Calculations on Ti$_2$N in R$\bar{3}$m with PET-MAD-S 1.6 (machine-learned potential) yield an enthalpy of formation of -1.43 eV/atom. Experiment gives Ti2N (P42/mnm) a formation enthalpy of -397.4 kJ/mol (handbook value quoted as experimental). Calculations on Al$_2$InB$_3$Sb$_3$As$_3$ in Cm with PBEsol yield an enthalpy of formation of 0.31 eV/atom. Calculations on Sn2Si3Ge5 in Imm2 with r2SCAN yield an enthalpy of formation of 0.05 eV/atom. Calculations on NaAg$_2$In$_3$S$_6$ in C2/m with LDA (remark: doubtful: it includes the strain energy of another functional's geometry) yield an enthalpy of formation of -0.64 eV/atom. Calculations on ordered SrNiSi$_{0.5}$Ge$_{0.5}$ in Pmm2 with rev-vdW-DF2 (remark: doubtful: it includes the strain energy of another functional's geometry) yield an enthalpy of formation of -0.46 eV/atom. Calculations on ScZr$_2$C$_3$ in I4/mmm with PBE yield an enthalpy of formation of -0.72 eV/atom. With PBE+D3(BJ), we obtain for a sheet of W2Se3Te in Pmc21 (1 layer) an enthalpy of formation of -0.30 eV/atom. With PBE, we obtain for Na$_4$PdAu$_3$Pb$_4$ in C222 (remark: doubtful: it includes the strain energy of another functional's geometry) an enthalpy of formation of -0.22 eV/atom. Calculations on ordered In$_{0.5}$Ga$_{0.25}$Al$_{0.25}$Sb in Cm with SevenNet-l3i5+D3(BJ) (machine-learned potential) yield an enthalpy of formation of -0.06 eV/atom. With rSCAN, we obtain for ordered Ba$_{0.5}$Sr$_{0.5}$Cu$_2$O$_2$ in I$\bar{4}$m2 (remark: doubtful: it includes the strain energy of another functional's geometry) an enthalpy of formation of -1.46 eV/atom. Calculations on RuNiGeSi in P21 with PBEsol yield an enthalpy of formation of -0.48 eV/atom. Calculations on Sn$_2$PbSi$_3$Ge$_6$ in Cm with PET-OMAD-S (machine-learned potential) yield an enthalpy of formation of 0.11 eV/atom. Calculations on ScAlO3 in R3c with r²SCAN+D3(BJ) yield an enthalpy of formation of -3.59 eV/atom. Calculations on TaWGe4 in Cmmm with WC (remark: doubtful: it includes the strain energy of another functional's geometry) yield an enthalpy of formation of -0.09 eV/atom. With PW91, we obtain for a two-dimensional crystal of ordered GeTe$_{0.5}$S$_{0.5}$ an enthalpy of formation of -0.12 eV/atom. Calculations on Fe$_3$Ni$_5$ in Amm2 with PBEsol yield an enthalpy of formation of 0.00 eV/atom.